- Ca2PtAu [#38]: optB86b-vdW N(E) within ~0.2 eV of E_F 0.357 states/eV per atom, Fermi-surface average of v_F 6.308 10⁵ m/s
- ScAu3Al2 [#123]: DFT-r2SCAN atomic volume 17.1 Å^3/atom
- NiInBi [#186]: PET-OMat-S (machine-learned potential) elastic constant C44 29.51 GPa, Poisson's ratio (Voigt–Reuss–Hill average) 0.324, v_L (polycrystal) 3.190 km/s, transverse wave speed c_T in a polycrystalline solid 1.627 km/s, Debye characteristic temperature from elastic data 191.3 K
- WV5N3 [P3m1]: DFT-r2SCAN formation enthalpy -0.81 eV per atom
- tetragonal BaNi2P4: MACE-MPA-0 (machine-learned potential) formation enthalpy -0.67 eV per atom
- Sc2AlF9 [P-3m1]: EV93 (remark: doubtful) effective mass of electrons 3.80 m_0
- NiAs-type niobium(II) sulfide, started as NiAs type: DFT-PBEsol (remark: doubtful) phonon-induced electrical resistivity parallel to the basal plane at 300 K 34.66 μΩ-cm, 300 K lattice-scattering resistivity along c 33.30 μΩ-cm, e-ph coupling constant 1.095
- GaIn3P3Sb [#8]: DFT-HSE06 lowest Γ-point phonon frequency excluding acoustic modes (imaginary reported as negative) 36.91 cm⁻¹
- Sc2TiRh3 [#123]: DFT-r2SCAN atomic volume 16.0 Å^3/atom
- Na3ClF2 [#164]: DFT-r2SCAN formation enthalpy -2.59 eV per atom
- Ge6Se5Te [#12]: DFT-PBEsol atomic volume 22.2 Å^3/atom
- Pt3HgO6 [#65]: DFT-r2SCAN atomic volume 11.9 Å^3/atom
- rock-salt ScS [Fm-3m], -1.5% uniaxial strain along [001]: optB86b-vdW lowest Γ-point phonon frequency excluding acoustic modes (imaginary reported as negative) 315.3 cm⁻¹
- Zr3S5Te [#156], +3% uniaxial strain along [11-20]: r2SCAN+D3(BJ) a-axis lattice constant 3.726 Å, c 17.97 Å, crystallographic density D_x 4.241 g cm⁻³, average nearest-neighbor distance 2.592 Å, d_min(Te–first shell) 2.884 Å, longest Te–X distance (X = first-shell neighbor) 2.917 Å
- NiAs-type SnCu [P63/mmc]: M06-SX calculated E_gap 0.00 eV
- Mg2NiPd [#225]: DFT-HSE06 N(E) within ~0.2 eV of E_F 0.419 states/eV per atom, Fermi-surface average of v_F 7.114 10⁵ m/s
- SiSSe [#12], at 2 GPa: HSE06+D3 atomic volume 24.2 Å^3/atom
- Mg2V2O7 (magnesium pyrovanadate) [#12]: DFT-r2SCAN atomic volume 12.0 Å^3/atom; vs measured: Mg2V2O7 (P-1): volume = 12.13 Å³/atom (diffraction)
- MgZr3O [Pm-3m]: DFT-r2SCAN a-axis lattice constant 4.506 Å, crystallographic density D_x 5.699 g cm⁻³, average nearest-neighbor distance 2.440 Å, average distance between Mg and its 12 nearest neighbours 3.186 Å
- MnCo2Pb3 [#65], on the lattice of MnCo2Sn3: DFT-HSE06 (remark: doubtful: it relaxed to a cell whose proportions differ from the given one's by over 8%) lowest Γ-point phonon frequency excluding acoustic modes (imaginary reported as negative) 58.82 cm⁻¹
- In4AsBi3 [#160], on the lattice of Ga4AsBi3: optPBE-vdW calculated E_gap 0.00 eV
- Sr4SnTe5 [R-3m]: MACE-MPA-0 (machine-learned potential) elastic constant C44 28.97 GPa, Poisson's ratio (Voigt–Reuss–Hill average) 0.249, v_L (polycrystal) 3.593 km/s, transverse wave speed c_T in a polycrystalline solid 2.076 km/s, Debye characteristic temperature from elastic data 205.7 K
- TaAu5 [#123]: WC N(E) within ~0.2 eV of E_F 0.460 states/eV per atom
- AgIn3P2Se2 [#115]: DFT-r2SCAN (remark: without LO-TO splitting) highest-frequency Γ mode without LO–TO splitting 325 cm⁻¹
- AlPt [#123]: AM05 lowest Γ-point phonon frequency excluding acoustic modes (imaginary reported as negative) 230.7 cm⁻¹
- AgSc2In [#47]: DFT-PBEsol ρλ perpendicular to the c-axis 15.68 10⁻¹⁶ Ω m², product of resistivity and electron mean free path along the c direction 13.20 10⁻¹⁶ Ω m²
- HfVCSi [#31]: PET-MAD-S 1.6 (machine-learned potential) atomic volume 13.6 Å^3/atom
- MgCu2SiTe3Se [#8]: r2SCAN+SOC (remark: doubtful) effective mass of electrons 0.36 m_0
- Li3PSe3S [#8]: PET-MAD-S 1.6 (machine-learned potential) bulk modulus B_0 31 GPa
- PtPd [#194], on the lattice of PtAu: DFT-r2SCAN N(E) within ~0.2 eV of E_F 1.962 states/eV per atom, Fermi-surface average of v_F 2.858 10⁵ m/s, polarization-averaged intraband plasma energy 6.075 eV, in-plane Drude plasma frequency 6.854 eV, Drude ħω_p (c-axis component) 4.096 eV, ρ_0λ averaged over transport directions 5.181 10⁻¹⁶ Ω m²
- GeSi6C [#156]: DFT-r2SCAN formation enthalpy 0.26 eV per atom
- theta-aluminum(III) oxide, +1% biaxial strain in the (001) plane: rigid-ion Morse (force field) E_strain 1.933 meV per atom, half-trace of the in-plane stress tensor (compression negative) 3.474 GPa